Calculated properties

Formula, Space group, System, Theory, Remark, Result, measured
trigonal ordered GaSe₀.₅S₀.₅, #164, -, PET-MAD-S 1.6+D3(BJ) (machine-learned potential), -, volume 22.9 Å³ per atom, -
monoclinic V₄Pd₂AlBi, #8, -, GGA-PBEsol, -, enthalpy of formation -0.04 eV/atom, -
trigonal Mg₃Cd₃SeTe₅, #156, (10-10) in-plane biaxial strain of +3.6%, PET-MAD-S 1.6 (machine-learned potential), -, ΔE vs. the undeformed cell 15.49 meV per atom; average in-plane stress (tensile positive) 2.061 GPa, -
CdNiCl₄, -, 2D sheet, r2SCAN+rVV10, -, electron affinity χ 5.08 eV, -
tetragonal MgGd₂Ge₂, #127, under uniaxial strain of +1.5% in the [001] direction, MACE-MPA-0 (machine-learned potential), -, volume 23.4 Å³ per atom, unstrained MgGd2Ge2 (P4/mbm): volume 22.77 Å³/atom (diffraction)
Cd6S5Se, Cm, +3% biaxial strain in the (001) plane, GGA-PBEsol, -, maximum distance from Se to its first-shell neighbors 2.649 Å; lattice strain perpendicular to the (001) planes -3.854 %, -
tetragonal Li₃Pd, #139, -, PW91, doubtful, average Fermi velocity 6.952 10⁵ m/s, -
monoclinic Nb₂FeNiS₂, #6, -, r²SCAN, doubtful, DOS within ~0.2 eV of EF 0.138 states/eV per atom, -
tetragonal TiCd, #129, -, GGA-PBE, -, volume 19.2 Å³ per atom, volume 18.88 Å³/atom (diffraction)
orthorhombic Mg₃B₅C, #38, -, RPBE, -, enthalpy of formation -0.10 eV/atom, -
tetragonal NiCuAl₄, #123, -, GGA-PBE, -, volume 15.8 Å³ per atom, -
hexagonal AuCo₂Sn, #187, magnetic moments reversed on every other (0001) plane, GGA-PBEsol, -, lattice constant a 3.917 Å; unit-cell edge length c 4.780 Å; density 11.34 g/cm^3; average nearest-neighbor distance 2.437 Å, -
orthorhombic WHfS₄, #65, -, PET-OMAD-S (machine-learned potential), -, softest optical mode frequency at q = 0 (negative if unstable) 51.55 1/cm, -
monoclinic Sc₂In₂Al₃N₇, #8, -, GGA-PBEsol, -, volume 10.5 Å³ per atom, -
cubic PbTiO₃, #221, cell parameters taken from PbZrO₃, GGA-PBE, -, arithmetic mean of the Voigt and Reuss shear moduli 49.66 GPa; Hill-averaged Young's modulus 122.5 GPa; elastic modulus C11 113.0 GPa; elastic modulus C12 58.06 GPa; elastic modulus C44 73.75 GPa, "unstrained PbTiO3 (P4mm): Young's modulus 81 GPa (298 K); unstrained PbTiO3 (cubic paraelectric, Pm-3m): C11 234 GPa (783 K), C44 62 GPa (783 K)"
SnWO5, I4mm, -, GGA-PBE, -, calculated VBM–CBM gap 2.26 eV, -